[PBE] Si (C2/m): volume = 21.3 Å³/atom; vs experiment: Si (Fd-3m): volume 20.02 Å³/atom (298 K, diffraction)
[MACE-MPA-0 (machine-learned potential)] cubic perovskite MgTiO3: bulk modulus = 172 GPa; vs experiment: MgTiO3 (R-3): bulk modulus 161 GPa (single crystal, high-pressure single-crystal X-ray diffraction)
[PBE] NbWTe4, 2D sheet: density of states within about 0.2 eV of the Fermi level = 0.663 states/eV per atom
[PBE] Pb6SeTe5 (C2/m), ε_biax = +2.4% in the (100) plane, all other strains zero: mean distance to the nearest neighbour = 3.266 Å, shortest distance from Te to its first shell of neighbours = 3.300 Å, longest distance from Te to its first shell of neighbours = 3.370 Å
[PW91] Ir5Sn7 (I4mm), +3% uniaxial strain along [001] (remark: doubtful): density of states within about 0.4 eV of the Fermi level = 0.376 states/eV per atom
[r²SCAN+rVV10] Co3Fe (Pm-3m): net moment = 2.00 μB/atom
[optB88-vdW] GeSSe (P3m1): lowest optical phonon at the zone centre (negative if imaginary) = 138.5 cm⁻¹
[PBE] Hf2Ni2GeSi3 (Pm), +1% uniaxial strain along [100]: lattice constant a = 5.583 Å, lattice constant b = 3.682 Å, lattice constant c = 6.403 Å, density = 7.962 g/cm³, mean distance to the nearest neighbour = 2.435 Å, shortest distance from Si to its first shell of neighbours = 2.301 Å
[PBEsol] FeCo3Ni (Cm), (001)-plane biaxial strain: -1.5%: density of states within about 0.2 eV of the Fermi level = 1.026 states/eV per atom, spin polarisation near the Fermi level = -62.27 %, largest spin moment on one atom = 2.451 μB, mean in-plane stress, positive in tension = -5.661 GPa
[HSEsol] SrMgHfTiO6 (F-43m), at a pressure of 4 GPa: calculated smallest direct gap = 3.075 eV
[PBE] Na6SbBi (P-6m2) (remark: without LO-TO splitting): top optical phonon = 188 cm-1
[PBEsol] ZrTiH4 (C2/m), (001)-plane biaxial strain: -3%: volume = 7.9 Å³/atom
[HSE06] BaO (P4/nmm): calculated smallest direct gap = 4.934 eV; vs experiment: BaO (NaCl type, Fm-3m): smallest direct gap 3.98 eV (single crystal, 2 K, direct gap at X point)
[PBE] CoPd (P-6m2) (remark: doubtful: it includes the strain energy of another functional's geometry): energy of formation = 0.11 eV/atom
[HSE06] VCrF6, 2D sheet (remark: doubtful: the run may have ended in a false, metastable or unconverged electronic or spin state): work function = 6.86 eV
[PBEsol+SOC] YInAlN3 (P3m1), -3% biaxial strain in the (0001) plane (remark: doubtful): hole mass (harmonic mean over directions) = 0.637 m_e
[PBE+D3] Ga3AsSb2 (Imm2) (remark: doubtful: the pseudopotential, basis or grid may have caused an error; without LO-TO splitting): top optical phonon = 253 cm-1
[PBE+D3(BJ)] Sn4Se3S5 (Cm): lattice constant a = 12.92 Å, lattice constant b = 7.466 Å, lattice constant c = 5.901 Å, density = 5.089 g/cm³, mean distance to the nearest neighbour = 2.623 Å, β of the conventional cell = 90.35 °
[PBE] AgAlPt3O8 (R3m), (0001)-plane biaxial strain: +1% (remark: doubtful): hole mass (harmonic mean over directions) = 5.162 m_e
[PBE] CdZnSeTe (P3m1), (0001)-plane biaxial strain: +1% (remark: without LO-TO splitting): top optical phonon = 188 cm-1
[rigid-ion Morse (force field)] wurtzite MgO (P63mc), (10-10)-plane biaxial strain: -1%: lowest optical phonon at the zone centre (negative if imaginary) = 160.5 cm⁻¹
[PBE] Hf3SnO8 (I-42m): hole mass (harmonic mean over directions) = 1.575 m_e
[rigid-ion Morse (force field)] SnSi3O8 (P2/m), Pm ordering: volume = 9.2 Å³/atom
[RPBE] SnO2 (P42/nmc): lowest optical phonon at the zone centre (negative if imaginary) = 65.91 cm⁻¹